O1-CoO2 (space group P-3m1), sheet, 1 layer
functional: PBE+D3(BJ)
WF: 7.64 eV

tetragonal ordered AlAs₀.₅P₀.₅ (space group No. 115)
functional: MS2
alloy formation enthalpy from the F-43m parent compounds AlAs and AlP: 8.012 meV per atom

hexagonal Ru1 V1 Zr1 (space group No. 189)
functional: r²SCAN
formation energy: -0.19 eV atom⁻¹

tetragonal Bi1 Cu1 O1 Te1 (space group No. 129), (100) surface plane, 6.0 Å thick
functional: r²SCAN
remark: doubtful
electronic density of states near the Fermi level (within about 0.2 eV): 0.135 states/eV per atom

trigonal ordered WSe₀.₂₅Te₁.₇₅ (space group No. 156), neutral vacancy on the W sublattice (site 4 of 4), 36-site supercell, all Δμ = 0 relative to the elemental phases
functional: SevenNet-l3i5 (machine-learned potential)
remark: doubtful: it includes the strain energy of another functional's geometry
defect formation enthalpy ΔHf: 1.89 eV

rhombohedral ordered InSe₀.₅S₀.₅ (space group No. 160), free-standing 2D crystal, 1-layer
functional: PET-OMAD-S+D3(BJ) (machine-learned potential)
cleaving energy: 0.49 J m-2

tetragonal Br2 Pb1 (space group No. 136)
functional: GGA-PBEsol
formation energy: -1.02 eV atom⁻¹
measured: Br2 Pb1 (Pnma): formation enthalpy = -278.7 kJ/mol (standard enthalpy quoted from a thermochemical table)

Ge, (111) surface plane, H-terminated 13.3 Å slab
functional: r²SCAN
ionisation energy: 4.58 eV

alpha-PtO₂ (space group No. 186), free-standing 2D crystal, 4-layer-thick film
functional: HSE06@PBE
calculated Eg^dir: 3.469 eV

wurtzite AlP (space group P63mc), (10-10) surface, 13.5 Å film
functional: LDA
remark: doubtful: it includes the strain energy of another functional's geometry
surface energy σ: 0.95 J m-2

InGa5N6 (space group Cm), O substituting for N (site 1 of 6), 1 in 18
functional: PBE+D3
remark: doubtful: it includes the strain energy of another functional's geometry
substitution energy: -1.48 eV

FePd (space group R-3m), (11-20) surface, 6.7 Å film
functional: LDA
WF: 4.48 eV

Zn2Al3CrS8 (space group R-3m)
functional: GGA-PBE
harmonic average of the effective mass of holes over crystal directions: 1.342 m0
arithmetic mean of the Voigt and Reuss shear moduli: 45.31 GPa
Young's modulus (Voigt–Reuss–Hill average): 115.6 GPa
Γ-point frequency of the computational cell's topmost phonon branch: 423.6 cm^-1
largest single-site spin moment (m_max): 2.641 Bohr magnetons
alloy formation enthalpy from the I41/amd parent compounds ZnCr₂S₄ and ZnAl₂S₄: -2.914 meV per atom

orthorhombic ordered GaAs₀.₅Sb₀.₅ (space group No. 26)
functional: GGA-PBE
lattice constant a: 4.221 Å
b lattice parameter: 7.299 Å
c: 6.947 Å
D_calc: 5.215 g/cm3
average nearest-neighbour interatomic distance: 2.542 Å
mean nearest-neighbour (NN) distance of arsenic for a coordination number of 4: 2.516 Å

MoSi2-type Ti₂Zn (space group No. 139), neutral vacancy on the Ti sublattice, periodic cell with 27 atoms
functional: GGA-PBE
electronic density of states near the Fermi level (within about 0.4 eV): 0.968 states/eV per atom

ordered PtGe₀.₅Si₀.₅, slab cut parallel to the (100) plane, approximately 8 Å in thickness, {110}-oriented with respect to the parent tetragonal axes
functional: GGA-PBE
electronic density of states near the Fermi level (within about 0.2 eV): 0.287 states/eV per atom

3C-SiC, (110) surface plane, H-terminated 4.6 Å slab
functional: GGA-PBE
calculated Eg^dir: 2.848 eV
measured: bulk SiC (3C, F-43m): smallest direct gap = 6.0 eV (298 K)

rhombohedral In1 Sb1 Te3 (space group No. 160), free-standing 2D crystal, 2-layer-thick film
functional: PBEsol+D3(BJ)
remark: doubtful
electronic density of states near the Fermi level (within about 0.2 eV): 0.114 states/eV per atom

Mg4SnGeSi2N8 (space group P1), Ga substituting for Si (site 1 of 2), 1 in 4
functional: r²SCAN
total spin magnetic moment of the cell: 1 Bohr magnetons
largest single-site spin moment (m_max): 0.239 Bohr magnetons

hexagonal N3 Nb1 Ta2 (space group No. 174), Zr-on-Ta substitution (3-fold site), 16.7% Zr-doped
functional: GGA-PBE
electronic density of states near the Fermi level (within about 0.4 eV): 0.118 states/eV per atom

tetragonal Br1 Hg1 I1 (space group No. 115)
functional: PBEsol+D3(BJ)
calculated max. energy gap near EF: 0.806 eV
calculated HOMO-LUMO gap: 0.806 eV
measured: Br1 Hg1 I1 (alloy, Cmc21): band gap = 2.7 eV (approximate absorption edge from UV-vis diffuse reflectance)

rhombohedral Sb1 Sc1 Se2 Te1 (space group No. 160), free-standing 2D crystal, 1-layer
functional: PET-OMat-S+D3(BJ) (machine-learned potential)
cleaving energy: 0.50 J m-2

monoclinic ordered Sn₀.₅Ge₀.₅Te (space group No. 8), (010) surface plane, 8.5 Å thick
functional: LDA
surface energy σ: 0.39 J m-2

hexagonal Al4 P2 S3 (space group No. 187)
functional: PET-MAD-S 1.6 (machine-learned potential)
B0: 82 GPa

cubic As1 Ni1 Si1 (space group No. 216), (110) surface plane, 9.9 Å thick
functional: LDA
average nearest-neighbour interatomic distance: 2.332 Å
separation of the film's two opposite outermost atomic planes: 7.877 Å
minimum distance between any two atoms: 2.225 Å

orthorhombic Nb1 Si4 Ti3 (space group No. 47), Hf-on-Ti substitution (site 1 of 3), (001) biaxial strain ε∥ = +1% (ordered-cell indexing), 16.7% Hf
functional: r²SCAN+rVV10
electronic density of states near the Fermi level (within about 0.4 eV): 0.527 states/eV per atom

tetragonal ordered Rb₀.₂₅K₀.₇₅Bi₂ (space group No. 115)
functional: GGA-PBE
formation energy: -0.29 eV atom⁻¹

CuAu-ordered GaAs₀.₅P₀.₅
functional: WC
volume per atom: 21.8 A^3/atom

rhombohedral Hg1 S1 Se1 Zn1 (space group No. 160), neutral vacancy on the Hg sublattice, 28-site supercell, all Δμ = 0 relative to the elemental phases
functional: PBE+D3(BJ)
remark: doubtful: it includes the strain energy of another functional's geometry
defect formation enthalpy ΔHf: 0.91 eV

LaIrGe3 (space group I4mm), (100) surface, 11.2 Å film
functional: r²SCAN
surface energy σ: 1.05 J m-2

orthorhombic ordered Sn₀.₅Si₀.₅O₂ (space group No. 20)
functional: HSE06@PBE
calculated band gap: 4.74 eV

InAlO3 (space group R32), neutral In vacancy, 40-atom cell
functional: GGA-PBE
total spin magnetic moment of the cell: 3 Bohr magnetons
largest single-site spin moment (m_max): 0.393 Bohr magnetons